| formula | symmetry | system | method | remark | result | experiment |
|---|---|---|---|---|---|---|
| CsSrBr₃(100) surface | Pnma | 8.4-Å-thick slab | PBEsol | - | calculated VBM–CBM gap 4.21 eV | - |
| CeAgZnAs₂ | P3m1 | neutral silver-on-arsenic antisite defect (4-fold site), 30-atom supercell, referenced to the pure elements | PET-OMat-S (machine-learned potential) | - | defect formation energy 2.32 eV | - |
| TiVO₄(100) surface | I-4m2 | 3.8-Å-thick slab | r2SCAN | - | magnetization M 0.17 μ_B/atom | - |
| β-LiAl | - | indium on the lithium site, on 1 of 16 sublattice sites | PET-MAD-S 1.6 (machine-learned potential) | - | energy of substitution 1.35 eV | - |
| Hg₂SiO₄ | Fddd | freestanding sheet, 2-layer slab | PBE+D3 | - | ionization potential (IP) 6.70 eV | - |
| CdInAlO₄ | R3m | neutral indium vacancy defect, 28 atoms per supercell | PBE | - | average nearest-neighbor outward relaxation at the defect site 0.212 Å; largest host-atom relaxation distance 0.289 Å | - |
| Co₂GaAl₂(11-20) surface | P3m1 | 4.0-Å-thick slab | PBEsol | - | work function Φ 4.51 eV | - |
| Ba₂Sb(100) surface | I4/mmm | 10.6-Å-thick slab | LDA | doubtful: it includes the strain energy of another functional's geometry | γ_surf 0.61 J m-2 | - |
| wurtzite AlP | - | - | revPBE | - | C44 37.74 GPa | - |
| Mg₂Cd | Cmcm | zinc on the magnesium site (next to 6 Cd and 6 Mg), on 1 of 24 sublattice sites | r2SCAN | doubtful: it includes the strain energy of another functional's geometry | energy of substitution 0.39 eV | - |
| CoFe | - | (110) film, about 8 Å thick, with Al for the outermost Fe | r2SCAN | - | N(E) within ~0.2 eV of EF 0.313 states/eV per atom; spin polarization around the Fermi energy 1.38 %; maximum site-projected spin moment 2.981 Bohr magnetons | - |
| ordered CeP₀.₅As₀.₅ | R-3m | - | MACE-MPA-0 (machine-learned potential) | - | shear modulus (VRH average) 45.99 GPa; Hill-averaged Young's modulus 111.7 GPa; C11 123.1 GPa; C12 28.33 GPa; C13 44.03 GPa; C33 106.3 GPa | - |
| CsAsF₆(11-20) surface | R-3 | 3.7-Å-thick slab | PBEsol | - | γ_surf 0.12 J m-2 | - |
| ScInAlN₃ | P2₁/m | - | PBEsol | doubtful | electron band mass 0.59 m₀ | - |
| Si₄Ge₃C | P-43m | - | PBEsol | - | atomic volume 17.9 Å³/atom | - |
| LiPbOI(010) surface | C2/m | 8.1-Å-thick slab | PBE | - | EA 2.66 eV | - |
| Mo₂SBr₂ | Cmcm | - | r²SCAN+D3(BJ) | - | a 17.40 Å; unit-cell parameter b 6.612 Å; unit cell dimension c 11.96 Å | a = 17.27, b = 6.58, c = 11.9 Å (single crystal, 297 K, single-crystal X-ray diffraction, on the paper's own axes) |
| β-Ga₂O₃(100) surface | - | 11.9-Å-thick slab | SevenNet-l3i5 (machine-learned potential) | - | γ_surf 0.44 J m-2 | - |
| L10-ordered MnGa(110) surface | - | 9.4-Å-thick slab | PBE | doubtful: it includes the strain energy of another functional's geometry | γ_surf 1.37 J m-2 | - |
| SnSb₂Te₄ | R-3m | freestanding sheet, 1-layer | HSE06 | - | calculated VBM–CBM gap 0.82 eV | - |
| SrCaPBr(110) surface | P4/mmm | 12.3-Å-thick slab | SevenNet-0 (machine-learned potential) | - | γ_surf 0.29 J m-2 | - |
| Ti₂N₂O(010) surface | Cmc2₁ | 9.0-Å-thick slab | WC | - | ionization potential (IP) 4.49 eV | - |
| monoclinic CsH₂PO₄ | P2₁/m | - | PBE0@PBE | - | calculated max. energy gap near EF 7.958 eV; calculated ε(lowest unoccupied) − ε(highest occupied) 7.958 eV | - |
| ordered Ba₁.₅Sr₀.₅HgBi₂ | Cm | - | PBE+D3 | - | ΔEf -0.71 eV atom⁻¹ | - |
| MgS₂(11-20) surface | R-3m | 5.9-Å-thick slab | PBEsol | - | mean NN distance 2.229 Å; distance between the top and bottom atomic planes of the slab 3.986 Å; shortest interatomic contact 2.088 Å | - |
| TiNbO₄ | Cmmm | - | r2SCAN | - | N(E) within ~0.2 eV of EF 0.562 states/eV per atom | - |
| LaYO3 | P21/m | (010) surface, 5.6 Å film | LDA | - | EA 1.61 eV | - |
| ZrS₂ | Pca2₁ | - | r2SCAN | - | a 6.431 Å; unit-cell parameter b 6.102 Å; unit cell dimension c 6.177 Å; density ρ 4.257 g/cm³; mean NN distance 2.539 Å; shortest interatomic contact 2.494 Å | ZrS2 (hexagonal, P-3m1): density 3.87 g/cm³ |
| ordered AlAs₀.₂₅Sb₀.₇₅ | Pmm2 | - | r2SCAN | - | a 4.282 Å; unit-cell parameter b 8.578 Å; unit cell dimension c 6.046 Å; density ρ 4.099 g/cm³; mean NN distance 2.576 Å; average bond length from As to its 4 closest atoms 2.508 Å | - |
| TiSnSe₄(110) surface | Imma | 7.8-Å-thick slab | PBEsol | - | calculated VBM–CBM gap 0.25 eV | - |
| YSc2In2N5 | C2/m | (100) surface, 19.0 Å film | PBE | - | mean NN distance 2.244 Å; distance between the top and bottom atomic planes of the slab 17.63 Å; shortest interatomic contact 2.038 Å | - |
| ordered AlP₀.₂As₀.₈ | R3m | - | PBE | - | lowest zone-center optical phonon frequency (negative if imaginary) 52.86 cm-1 | - |